DFT results

| Crystal | Symmetry | Case | Functional | Remark | Result | experimental value |
|---|---|---|---|---|---|---|
| La3Ru2Cu4 | C2/m | (010) facet, film 8.4 angstroms in thickness | r2SCAN | - | average DOS within approximately ±0.2 eV of the Fermi level 0.372 states/eV per atom | - |
| Fe5Si | Cmmm | (010) facet, film 11.8 angstroms in thickness | PET-OMat-S (machine-learned potential) | - | surface energy 2.75 J/m2 | - |
| NbW4Mo | Cmm2 | (010) surface, 13.4 Å film | HISS | - | average DOS within approximately ±0.2 eV of the Fermi level 0.457 states/eV per atom | - |
| Sr2Pd4P3 | I-4m2 | Cl_P (4-fold site), on 1 of 15 sublattice sites | HSE06 | - | average DOS within approximately ±0.4 eV of the Fermi level 0.250 states/eV per atom | - |
| LiBaBi | P4/nmm | V_Bi×, 24-atom supercell, referenced to the pure elements | SevenNet-l3i5 (machine-learned potential) | - | ΔEf 2.21 eV | - |
| Rb2MnBr4 | I4/mmm | Cl_Br (next to 1 Mn), on 1 of 16 sublattice sites | LDA+U | - | total spin moment ms of the cell 0.000 μB; max. atomic spin moment ms 4.536 μB | - |
| PbCd2STe2 | P3m1 | (11-20) facet, film 4.7 angstroms in thickness | r2SCAN | - | valence band maximum below the vacuum level 5.58 eV | - |
| ZrNb3Al2C2 | P3m1 | (11-20) facet, film 4.7 angstroms in thickness | r2SCAN | - | ⟨dNN⟩ 2.272 angstrom; film thickness (nucleus to nucleus) 3.338 angstrom; shortest interatomic distance 2.038 angstrom | - |
| MgTe | R-3m | - | PET-MAD-S 1.6+D3(BJ) (machine-learned potential) | - | mean atomic volume 32.3 Å³ per atom | MgTe (P63mc): volume = 33.00 Å³/atom (diffraction) |
| MnHgTe2 | R-3m | - | SOGGA | - | average DOS within approximately ±0.4 eV of the Fermi level 0.521 states/eV per atom; spin polarization near EF 1.43 %; max. atomic spin moment ms 3.206 μB | - |
| Nb2Fe | I4/mmm | (100) surface, 4.7 Å film | r2SCAN | - | surface energy 2.48 J/m2 | - |
| Nb3TeCl7 | - | V_Cl× (site 2 of 3) in a sheet, cell size N_atoms = 33 | HSE06 | doubtful: differences from other cells or methods may come from unequal k-meshes, smearings or other settings | valence band maximum below the vacuum level 4.92 eV | - |
| Mn2Fe2PdPt5Ni6 | Fmm2 | - | PBEsol | - | mean atomic volume 12.6 Å³ per atom | - |
| TiV3N | P4/mmm | - | PBEsol+DMFT | - | maximum dynamically screened moment of a d shell in the paramagnetic state 0.466 μB; largest unscreened (instantaneous) d-shell local moment 2.052 μB; QP mass enhancement 1.396 | - |
| PtNiZn3 | C2/c | (001) facet, film 4.3 angstroms in thickness | r²SCAN+rVV10 | - | electron work function 4.68 eV | - |
| InAu7Ge2 | I4/mmm | (100) facet, film 4.3 angstroms in thickness | HSE06 | doubtful: the cells may differ in a second way, such as a distortion that only some of them made, so their differences needn't come from the stated change | electron work function 4.43 eV | - |
| Ga4AlBN4BiSb | Cm | - | HSE06 | - | average DOS within approximately ±0.4 eV of the Fermi level 0.191 states/eV per atom | - |
| BaAg2VS4 | I222 | (010) facet, film 3.5 angstroms in thickness | PBEsol | - | surface energy 0.29 J/m2 | - |
| In3GaS4 | P2/m | - | HSE06 | - | calculated largest Eg near the Fermi energy 2.399 eV; calculated E_gap (HOMO-LUMO) 2.399 eV | - |
| MnCo3Ni4Al8 | I4/mmm | - | MACE-MPA-0 (machine-learned potential) | - | formation energy per atom -0.58 eV/atom | - |
| A15 Ti3Au | - | - | PBEsol | - | average DOS within approximately ±0.4 eV of the Fermi level 1.081 states/eV per atom | - |
| Fe5Al2Si | Fmmm | - | PBEsol+DMFT | - | maximum dynamically screened moment of a d shell in the paramagnetic state 2.055 μB; largest unscreened (instantaneous) d-shell local moment 2.421 μB | - |
| Mo5Pt4 | I4/mmm | (110) surface, 5.9 Å film | LDA | - | calculated E_gap 0.00 eV | - |
| K2PdF3Cl | Amm2 | In_Pd, on 1 of 4 sublattice sites | PBEsol | - | total spin moment ms of the cell 1 μB; max. atomic spin moment ms 0.641 μB | - |
| Mn2FeAs | F-43m | (110) surface, 4.0 Å film | HISS | - | average DOS within approximately ±0.2 eV of the Fermi level 0.289 states/eV per atom; spin polarization near EF -40.64 %; max. atomic spin moment ms 4.284 μB | - |
| Pt7Pd | Fm-3m | Au_Pt (next to 12 Pt), on 1 of 28 sublattice sites | optB86b-vdW | doubtful: it includes the strain energy of another functional's geometry | substitution energy E_sub 0.38 eV | - |
| InGa2P2Sb | Cm | - | PBEsol | - | lowest zone-center optical phonon frequency (negative if imaginary) 59.15 cm^-1 | - |
| Sc2CuSe | Cmcm | (110) facet, film 10.8 angstroms in thickness | HSE06 | - | calculated E_gap 0.00 eV | - |
| CsAgS3 | C2/c | - | PET-OMat-S+D3(BJ) (machine-learned potential) | - | formation energy per atom -0.55 eV/atom | - |
| ordered InSe0.75S0.25 | P2/m | - | HSE06+D3 | - | a-axis length 6.905 angstrom; unit-cell parameter b 3.989 angstrom; unit-cell parameter c 17.12 angstrom; mass per unit volume 5.129 g/cc; ⟨dNN⟩ 2.594 angstrom; angle β between the conventional lattice vectors a and c 90.27 degrees | - |
| W2MoSiC4 | P3m1 | neutral C vacancy (next to 1 Mo and 3 Si), 32-atom cell | HSE06 | - | average DOS within approximately ±0.4 eV of the Fermi level 0.349 states/eV per atom | - |
| CuAl2-type Cr2B | - | (101) facet, film 9.8 angstroms in thickness | r2SCAN | - | calculated E_gap 0.00 eV | bulk Cr2B (tetragonal, I4/mcm): band gap = 0 eV (metallic, no gap) |